Calculated properties

DFT (r2SCAN) predicts that spinel iron(II) orthogermanate (on the lattice of Co2GeO4) has a D(E) averaged from about 0.4 eV below to about 0.4 eV above E$_{F}$ of 0.386 states/eV per atom, a degree of spin polarisation around E$_{F}$ of -99.44 % and a max. atomic spin moment m$_{s}$ of 3.629 μ_B. As measured, Fe2GeO4 (Fd-3m) has an ordered moment of 4.05 μB (for Fe, the largest amplitude of a modulated moment, at 1.8 K, by neutron diffraction, on a powder).
DFT (r2SCAN) predicts that ZrCo$_{6}$Ge$_{3}$Si$_{3}$ (P$\bar{6}$m2) (+2.4% biaxial strain in the (0001) plane) (remark: doubtful: the average over energy may be far from the value at the Fermi level itself, and can even change the other way) has a D(E) averaged from about 0.4 eV below to about 0.4 eV above E$_{F}$ of 0.557 states/eV per atom.
DFT (PBEsol) predicts that Sr$_{3}$Zr$_{2}$NbO$_{9}$ (P$\bar{3}$m1) (+2.25% uniaxial strain along [11-20]) has a D(E) averaged from about 0.4 eV below to about 0.4 eV above E$_{F}$ of 0.197 states/eV per atom.
DFT (PBEsol) predicts that Sc$_{3}$Co$_{2}$Ge$_{3}$ (Cmcm) (+2% biaxial strain in the (001) plane) has a D(E) averaged from about 0.4 eV below to about 0.4 eV above E$_{F}$ of 0.690 states/eV per atom, a strain energy E$_{s}$ of 8.504 meV per atom and a half-trace of the in-plane stress tensor (compression negative) of 4.227 GPa.
vdW-DF-cx predicts that Ga$_{2}$NAs (Cm) (+0.5% biaxial strain in the (001) plane) has a D(E) averaged from about 0.4 eV below to about 0.4 eV above E$_{F}$ of 0.082 states/eV per atom, a strain energy E$_{s}$ of 0.367 meV per atom and a half-trace of the in-plane stress tensor (compression negative) of 0.779 GPa.
DFT (PBE) gives HfNbSiGeO8 (I-4m2) a D(E) averaged from about 0.4 eV below to about 0.4 eV above E$_{F}$ of 0.293 states/eV per atom.
DFT (r2SCAN) predicts that P$_{2}$Pb$_{2}$O$_{7}$ (Fd$\bar{3}$m) (remark: doubtful) has a D(E) averaged from about 0.4 eV below to about 0.4 eV above E$_{F}$ of 0.292 states/eV per atom.
PBE+D3(BJ) gives ordered ScTe$_{0.5}$Se$_{0.5}$ (P3m1) (+0.8% biaxial strain in the (0001) plane) (remark: doubtful: the average over energy may be far from the value at the Fermi level itself, and can even change the other way) a D(E) averaged from about 0.4 eV below to about 0.4 eV above E$_{F}$ of 0.595 states/eV per atom.